First-principles data

## HfTiS2Se2 in P2/m, No. 10
r2SCAN+D3(BJ) results
lattice constant a: 5.987 Å
lattice constant b: 3.588 Å
lattice constant c: 6.212 Å
density: 5.581 g/cm³
mean distance to the nearest neighbour: 2.499 Å
mean distance from Ti to its 6 nearest neighbours: 2.525 Å

## MgZnO2 in P4/nmm, at 8 GPa
r2SCAN results
lattice constant a: 2.957 Å
lattice constant c: 8.368 Å
density: 5.522 g/cm³
mean distance to the nearest neighbour: 2.071 Å
shortest distance from O to its first shell of neighbours: 2.063 Å
longest distance from O to its first shell of neighbours: 2.123 Å

## TaW in Cmme
r2SCAN results
lattice constant a: 3.226 Å
lattice constant b: 4.620 Å
lattice constant c: 9.071 Å
density: 17.92 g/cm³
mean distance to the nearest neighbour: 2.740 Å

## fluorite-type nickel disilicide
r2SCAN results
lattice constant a: 5.385 Å
density: 4.885 g/cm³
mean distance to the nearest neighbour: 2.332 Å
mean distance from Ni to its 8 nearest neighbours: 2.332 Å
measured: a = 5.407 Å (bulk), density = 4.859 g/cm³ (C1, X-ray)

## Rb2Li2ThO4 in C2/m, No. 12
r2SCAN results
lattice constant a: 12.79 Å
lattice constant b: 3.624 Å
lattice constant c: 6.735 Å
density: 5.500 g/cm³
mean distance to the nearest neighbour: 2.213 Å
β of the conventional cell: 111.5 °

## hcp cadmium
PBEsol results
lattice constant a: 2.965 Å
lattice constant c: 5.486 Å
density: 8.936 g/cm³
mean distance to the nearest neighbour: 2.965 Å
mean distance from Cd to its 12 nearest neighbours: 3.099 Å
measured: a = 2.97, c = 5.61 Å (hcp, 298 K), density = 8.65 g/cm³ (hexagonal, 298 K)

## thortveitite-type In2Ge2O7 in C2/m
r2SCAN results
lattice constant a: 6.700 Å
lattice constant b: 8.825 Å
lattice constant c: 4.944 Å
density: 5.665 g/cm³
mean distance to the nearest neighbour: 1.814 Å
β of the conventional cell: 102.5 °
measured: a = 6.647, b = 8.773, c = 4.918 Å (300 K, X-ray diffraction, on the paper's own axes)

## FeCuO in P4/nmm, No. 129
PBEsol results
remark: not the ground state; doubtful
lattice constant a: 2.705 Å
lattice constant c: 8.396 Å
mean distance to the nearest neighbour: 2.105 Å

## scheelite calcium tungstate, [001] axis strained uniaxially by +1.5%
HSE06 results
lattice constant a: 5.246 Å
lattice constant c: 11.57 Å
density: 6.005 g/cm³
mean distance to the nearest neighbour: 1.897 Å
shortest distance from O to its first shell of neighbours: 1.780 Å
longest distance from O to its first shell of neighbours: 1.780 Å
measured: unstrained CaWO4 (scheelite, I41/a): a = 5.242, c = 11.372 Å (298 K, X-ray diffraction), density = 6.1 g/cm³ (specific gravity)

## Mg3Y in Pm-3m, No. 221
r2SCAN results
lattice constant a: 4.666 Å
density: 2.646 g/cm³
mean distance to the nearest neighbour: 3.299 Å

## AgCuIn2S4 in I-42m, No. 121
PBEsol results
lattice constant a: 5.644 Å
lattice constant c: 11.16 Å
density: 4.947 g/cm³
mean distance to the nearest neighbour: 2.354 Å

## CS2 (carbon disulfide) in R-3c, No. 167, pressurized to 4 GPa
r2SCAN+D3(BJ) results
lattice constant a: 11.00 Å
lattice constant c: 13.78 Å
density: 2.102 g/cm³
mean distance to the nearest neighbour: 1.546 Å
shortest distance from S to its first shell of neighbours: 1.544 Å
longest distance from S to its first shell of neighbours: 1.547 Å
measured: CS2 (Cmce) at ambient pressure: density = 1.554 g/cm³